compound; space group; case; measured; functional; remark; result
MgSc2C2; P-6m2; -; -; HSEsol; -; calculated lowest direct band-gap energy E_dir 0.694 eV
SnSi2CGe2; P3m1; -2% biaxial strain in the (0001) plane; -; r2SCAN; -; "elastic strain energy 11.59 meV atom⁻¹; ⟨σ∥⟩ (tension positive) -4.946 GPa"
Ti2VSnSe8; P-3m1; on the lattice of Hf2VSnSe8; -; vdW-DF-cx; -; "D(E) averaged from about 0.4 eV below to about 0.4 eV above EF 0.452 states/eV per atom; near-EF spin polarization 39.79 %; largest local magnetic moment (spin contribution) 1.371 μ_B"
SnGeInSb3Te8; Pm; on the lattice of SnGeBiSb3Te8; -; HSE06; -; calculated band gap 0.00 eV
RbYV2O6; P4/mmm; -; -; HSE06; -; calculated band gap 0.00 eV
PbCaZrNbO6; F-43m; -; -; SevenNet-0 (machine-learned potential); -; average volume per atom 14.1 Å3/atom
fcc iron; Fm-3m; -; bulk modulus 127 GPa (fcc, zero-pressure value from linear pressure fit, synchrotron X-ray diffraction); PBE; doubtful; bulk modulus B0 212 GPa
NdMn2Si2; I4/mmm; +1.5% uniaxial strain along [110]; unstrained NdMn2Si2 (I4/mmm): a = 4.003, c = 10.716 Å (diffraction); PBEsol; -; "cell length a 3.904 angstrom; c 10.38 angstrom; mass per unit volume 6.515 g/cc; average nearest-neighbor distance 2.485 angstrom; minimum first-shell coordination distance d_min of Nd 3.029 angstrom; longest center-to-vertex distance in the Nd coordination polyhedron 3.247 angstrom"
ZrRuN2; R-3m; +1% biaxial strain in the (0001) plane; -; PBE; without LO-TO splitting; highest phonon wavenumber at q = 0 (without LO–TO splitting) 557 cm⁻¹
InB5N6; Amm2; -; -; r2SCAN+rVV10; -; calculated band gap 0.94 eV
orthorhombic dinickel silicide; -; -0.5% uniaxial strain along [001]; "Ni2Si (orthorhombic Co2Si-type, Pnma): a = 7.061, b = 4.992, c = 3.741 Å (300 K, Pbnm setting, powder x-ray diffraction, on the paper's own axes); unstrained Ni2Si (Pnma): density 7.405 g/cm³ (X-ray)"; PBEsol; -; "cell length a 4.925 angstrom; lattice parameter b 3.705 angstrom; c 6.973 angstrom; mass per unit volume 7.593 g/cc; average nearest-neighbor distance 2.298 angstrom; minimum first-shell coordination distance d_min of Ni 2.285 angstrom"
BiSe2; Pa-3; -; -; SCAN; doubtful; D(E) averaged from about 0.4 eV below to about 0.4 eV above EF 0.801 states/eV per atom
Zn2InAl3O8; R-3m; +3.6% shear strain between [1-100] and [0001]; -; PBE+D3(BJ); -; directionally averaged hole effective mass (harmonic mean) 1.705 m₀
WVO4; Cmmm; spins ferromagnetic; -; LDA+U; -; average volume per atom 10.5 Å3/atom
rock salt silver fluoride; Fm-3m; +1% biaxial strain in the (110) plane, other dimensions held; -; PBEsol; -; "average Fermi velocity 2.119 10⁵ m/s; elastic strain energy 0.780 meV atom⁻¹; ⟨σ∥⟩ (tension positive) 1.457 GPa"
magnesium metasilicate (MgSiO3); C2/m; -; MgSiO3 (R-3): highest zone-centre phonon 802 cm⁻¹ (powder, 293 K, Raman spectroscopy); r2SCAN+D3(BJ)-ATM; without LO-TO splitting; highest phonon wavenumber at q = 0 (without LO–TO splitting) 1055 cm⁻¹
K2Cu2SeTe; P4mm; -; -; r2SCAN; -; E_form -0.67 eV atom⁻¹
GeSi6; R3m; -; -; PBE; -; electron effective mass 0.29 m₀
Hf2Zr2SnSe10; R-3m; -; -; MACE-MPA-0 (machine-learned potential); doubtful: it relaxed to a cell whose proportions differ from the given one's by over 8%; bulk modulus B0 48 GPa
NbMo2CN2; P-6m2; +1% biaxial strain in the (11-20) plane; -; PBEsol; -; average volume per atom 10.4 Å3/atom
B2 IrGa; -; on the lattice of IrAl; -; LDA; -; calculated band gap 0.00 eV
purple plague (AuAl2); -; -; -; PBEsol; -; "D(E) averaged from about 0.2 eV below to about 0.2 eV above EF 0.307 states/eV per atom; average Fermi velocity 10.87 10⁵ m/s"
double perovskite Cs2AgInF6; -; +1.5% uniaxial strain along [001]; -; r2SCAN; -; electron effective mass 0.45 m₀
Ge3SiO8; R-3; +2.4% biaxial strain in the (0001) plane, other dimensions held; -; PBEsol; -; "average nearest-neighbor distance 1.885 angstrom; minimum first-shell coordination distance d_min of Ge 1.932 angstrom; longest center-to-vertex distance in the Ge coordination polyhedron 1.993 angstrom"
Ba3RuCrO7; I4mm; -; -; PBE+U; -; net spin moment 0.00 μ_B/atom
PbZnTe2; R-3m; -; -; PET-MAD-S 1.6 (machine-learned potential); without LO-TO splitting; highest phonon wavenumber at q = 0 (without LO–TO splitting) 121 cm⁻¹
Ag2AlInTe4; I-4; -0.8% biaxial strain in the (001) plane; -; r2SCAN; -; out-of-plane strain ε⊥ for the (001) orientation 1.086 %
GdPtHgZn; F-43m; -; -; r2SCAN; -; "D(E) averaged from about 0.2 eV below to about 0.2 eV above EF 0.519 states/eV per atom; average Fermi velocity 7.505 10⁵ m/s; near-EF spin polarization 3.36 %; largest local magnetic moment (spin contribution) 7.073 μ_B"
klockmannite CuSe; P63/mmc; -0.8% biaxial strain in the (0001) plane; -; PBEsol; -; out-of-plane strain ε⊥ for the (0001) orientation 0.362 %
Pb2HfTiO6; I4/m; -; -; PBEsol; doubtful; electron effective mass 0.84 m₀
MgZn4O5; R3m; -; -; rigid-ion Morse (force field); -; "elastic stiffness constant C44 31.44 GPa; Hill-averaged Poisson ratio 0.385; polycrystalline longitudinal sound velocity 6.111 km s⁻¹; aggregate shear-wave velocity VS 2.646 km s⁻¹; Debye characteristic temperature from elastic data 391.6 K"
Sc6InB2Sb; P4/mmm; -; -; PET-OMAD-S (machine-learned potential); -; minimum optical phonon frequency ω_min at the Γ point (imaginary modes negative) 84.86 cm⁻¹